DFT results

Within DFT (LDA), α-sodium iridate is found to have a DOS near EF (about ±0.4 eV) of 0.603 states/eV per atom, a spin polarisation near the Fermi level of -2.14 % and a highest spin magnetic moment among all atomic sites of 0.043 μ_B. In the lab, Na2IrO3 (C2/m) shows an ordered moment of 0.22 μB (for Ir, at a low temperature, by neutron diffraction, on a single crystal).
TiRu3O8 (C2/m) (-1% uniaxial strain parallel to [001]) was studied in r2SCAN+rVV10, where its DOS near EF (about ±0.4 eV) equals 0.635 states/eV per atom.
V10Pb3Si3 (P-62m) was studied in DFT (PBE), where its DOS near EF (about ±0.4 eV) equals 0.861 states/eV per atom.
tellurium (Cmmm) was studied in DFT (PBEsol), where its DOS near EF (about ±0.4 eV) equals 0.580 states/eV per atom.
Al4Zr2C5 (R-3m) (-0.75% equibiaxial strain in (0001)) was studied in DFT (PBEsol), where its DOS near EF (about ±0.4 eV) equals 0.175 states/eV per atom, its ΔE vs. the undeformed cell equals 2.017 meV/atom and its mean in-plane normal stress in the tension-positive convention equals -3.634 GPa.
Within DFT (PBEsol), CaCo2Zn9 (P6/mmm) (-2.4% equibiaxial strain in (0001)) (remark: doubtful: the average over energy may be far from the value at the Fermi level itself, and can even change the other way) is found to have a DOS near EF (about ±0.4 eV) of 0.529 states/eV per atom.
C36 NbCo2 (P63/mmc) (+1.6% uniaxial strain along [1-100]) was studied in DFT (r2SCAN), where its DOS near EF (about ±0.4 eV) equals 1.432 states/eV per atom, its ΔE vs. the undeformed cell equals 3.037 meV/atom and its σ (uniaxial, tension positive) equals 5.091 GPa.
Within DFT (PBE), HfReS2Te2 (Imm2) (-2% biaxial strain in the (001) plane) is found to have a DOS near EF (about ±0.4 eV) of 0.446 states/eV per atom, a ΔE vs. the undeformed cell of 5.492 meV/atom and a mean in-plane normal stress in the tension-positive convention of -1.867 GPa.
Within DFT (PBEsol), Hf3Ni2Si3 (Cmcm) is found to have a DOS near EF (about ±0.4 eV) of 0.504 states/eV per atom.
antimony (Pm-3m) was studied in WC, where its DOS near EF (about ±0.4 eV) equals 0.518 states/eV per atom.
Within DFT (PBE), NaLaVO4 (I4mm) (without spin polarization) (remark: doubtful) is found to have a DOS near EF (about ±0.4 eV) of 0.462 states/eV per atom.
Within DFT (r2SCAN), ZrNb2N3 (P4/mmm) is found to have a DOS near EF (about ±0.4 eV) of 0.445 states/eV per atom.
ZrTi3Ge4Si4 (C2) was studied in SCAN, where its DOS near EF (about ±0.4 eV) equals 0.347 states/eV per atom.
Ta2WRu9 (P4/mmm) (+1% equibiaxial strain in (001)) was studied in DFT (PBE), where its DOS near EF (about ±0.4 eV) equals 1.025 states/eV per atom.
Within LDA (VWN), CaMn2Pb2 (I4/mmm) (FM state) is found to have a DOS near EF (about ±0.4 eV) of 0.855 states/eV per atom, a spin polarisation near the Fermi level of -34.46 % and a highest spin magnetic moment among all atomic sites of 3.601 μ_B.
La2Ag2ZnSn (Pc) was studied in DFT (r2SCAN), where its DOS near EF (about ±0.4 eV) equals 0.653 states/eV per atom.
SrHfBi2Sb2 (Aem2) (+3% equibiaxial strain in (100)) was studied in WC, where its DOS near EF (about ±0.4 eV) equals 0.563 states/eV per atom.
Within DFT (LDA), Fe3SSe2 (P4/nmm) (biaxially strained by +1.6% in the (001) plane, cell otherwise fixed) is found to have a DOS near EF (about ±0.4 eV) of 0.702 states/eV per atom and a highest spin magnetic moment among all atomic sites of 0.000 μ_B.
Within DFT (PBE), δ3-molybdenum mononitride (-1% equibiaxial strain in (0001)) is found to have a DOS near EF (about ±0.4 eV) of 0.412 states/eV per atom.
Within WC, MgNi4S6 (R-3) (-1.5% uniaxial strain parallel to [0001]) is found to have a DOS near EF (about ±0.4 eV) of 0.601 states/eV per atom.
Ni3SSe2 (P3m1) was studied in AM05, where its DOS near EF (about ±0.4 eV) equals 0.807 states/eV per atom.
Within DFT (PBEsol), ZrTi7N4 (Amm2) (-3% uniaxial strain along [001], other dimensions held) is found to have a DOS near EF (about ±0.4 eV) of 0.522 states/eV per atom.
Within DFT (LDA), SnSi5C4Ge2 (Cm) is found to have a DOS near EF (about ±0.4 eV) of 0.097 states/eV per atom.
TiMo3Ge8 (Pm) (-3% uniaxial strain parallel to [100]) was studied in DFT (PBE), where its DOS near EF (about ±0.4 eV) equals 0.371 states/eV per atom.